## bismuth orthoborate (P2_1/c)
MACE-MPA-0+D3(BJ) (machine-learned potential) results
mean atomic volume: 13 Å³/atom
expt.: volume = 13.07 Å³/atom (diffraction)

## AlMg2NaS3Se (Cm)
GGA-PBEsol results
mean atomic volume: 23 Å³/atom

## HfIn2 (Cmmm)
r²SCAN results
mean atomic volume: 22 Å³/atom

## Pb3Y (Pm-3m)
PET-OMAD-S (machine-learned potential) results
mean atomic volume: 28 Å³/atom
expt.: volume = 28.05 Å³/atom (diffraction)

## Al5LuNi2 (Immm)
SevenNet-l3i5 (machine-learned potential) results
mean atomic volume: 16 Å³/atom

## S10TaZr4 (C2/m)
rVV10 results
mean atomic volume: 22 Å³/atom

## ScLiHfSe4 (Imma)
r²SCAN results
mean atomic volume: 24 Å³/atom

## Zn2Cd2SSe2Te (Amm2)
PET-OMAD-S (machine-learned potential) results
mean atomic volume: 26 Å³/atom

## Al5AuGaLa (P4mm)
GGA-PBEsol results
mean atomic volume: 20 Å³/atom

## Ga4SSeTe4 (Cm)
r²SCAN results
mean atomic volume: 30 Å³/atom

## Rb2CrCl4 (I4/mmm)
GGA-PBEsol results
mean atomic volume: 28 Å³/atom
expt.: volume = 29.78 Å³/atom (diffraction)

## Fe4Co3 (R-3m)
MEAM (force field) results
mean atomic volume: 12 Å³/atom